With r²SCAN, we obtain for Ca2Mg2Cu6Zn9 (space group R-3m) a compression modulus of 84 GPa.

Calculations on TcAl2 (space group P6222, #180) with r²SCAN yield a compression modulus of 175 GPa.

Calculations on LiGe (space group P4/mmm, #123) with r²SCAN yield a compression modulus of 53 GPa.

With r²SCAN, we obtain for TiBeB (space group P63/mmc, #194) a compression modulus of 186 GPa.

Calculations on CaNi2O4 (space group P21/m, #11) with r²SCAN yield a compression modulus of 145 GPa.

Calculations on Ca2(O2)F2 (space group C2/m) with r2SCAN+rVV10 yield a compression modulus of 98 GPa.

With r²SCAN, we obtain for TbAl2Ge2 (space group P-3m1, #164) a compression modulus of 80 GPa.

With r²SCAN, we obtain for VTc6C (space group R-3, #148) a compression modulus of 301 GPa.

Calculations on AsTe2 (space group C2) with r2SCAN+rVV10 yield a compression modulus of 32 GPa.

With r2SCAN+rVV10, we obtain for ordered Mg0.5Cd0.5Te (space group R3m, #160) a compression modulus of 40 GPa.

Experiment gives ZrCu (amorphous) a bulk modulus of 121.5 GPa (ultrasonic velocity). Calculations on ZrCu (space group Pm-3m) with r²SCAN yield a compression modulus of 126 GPa.

With r²SCAN, we obtain for Ca5Sn2Ge2Te3 (space group P4/mmm, #123) a compression modulus of 43 GPa.

With r²SCAN, we obtain for RuAlB (space group Cmcm, #63) a compression modulus of 224 GPa.

With r²SCAN, we obtain for PtPo7O16 (space group C2, #5) a compression modulus of 66 GPa.

In the lab, Gd2O3 (cubic C-type, Ia-3) shows a bulk modulus of 134 GPa (pressure derivative fixed at 4). With r²SCAN, we obtain for A-Gd2O3 a compression modulus of 145 GPa.

Calculations on Ta5SiSb2 (space group I4/mcm) with r2SCAN+rVV10 yield a compression modulus of 203 GPa.

Calculations on ScTi13N16 (space group P4/mmm, #123) with r²SCAN yield a compression modulus of 265 GPa.

With r²SCAN, we obtain for La4LuBiV6O24 (space group F222, #22) a compression modulus of 121 GPa.

Calculations on Cr3TcBe (space group R3m, #160) with r²SCAN yield a compression modulus of 153 GPa.

With PBEsol, we obtain for CsAlSi7Te12 (space group P1, #1) a compression modulus of 6 GPa.

With r2SCAN+rVV10, we obtain for Sr2CeS4 (space group Pbam, #55) a compression modulus of 54 GPa.

Calculations on InAs2Se6 (space group C2/c, #15) with r2SCAN+rVV10 yield a compression modulus of 15 GPa.

With r²SCAN, we obtain for Zr4N3 (space group I4/mmm, #139) a compression modulus of 217 GPa.

Calculations on Ca3ZnO (space group Pm-3m, #221) with r²SCAN yield a compression modulus of 52 GPa.

With r²SCAN, we obtain for SrB2O4 (space group Pbca, #61) a compression modulus of 76 GPa.

With r2SCAN+rVV10, we obtain for Sb2Te (space group P-3m1, #164) a compression modulus of 59 GPa.

With r2SCAN+U, we obtain for MgNi3O4 (space group P4/mmm, #123) a compression modulus of 200 GPa.

Calculations on Rb7Na3Er4GeF24 (space group R3, #146) with r2SCAN+rVV10 yield a compression modulus of 41 GPa.

Measurements on SnWO4 (Pnna) find a bulk modulus of 73.6 GPa (synchrotron powder XRD in a diamond-anvil cell). With r²SCAN, we obtain for SnWO4 (space group P21/c) a compression modulus of 47 GPa.

Calculations on LaB3O6 (space group R3) with r²SCAN yield a compression modulus of 173 GPa.

Calculations on V2FeB2 (space group P4/mbm, #127) with r²SCAN yield a compression modulus of 262 GPa.

With r²SCAN, we obtain for Sc5HfIr12Al6 (space group P-3m1, #164) a compression modulus of 216 GPa.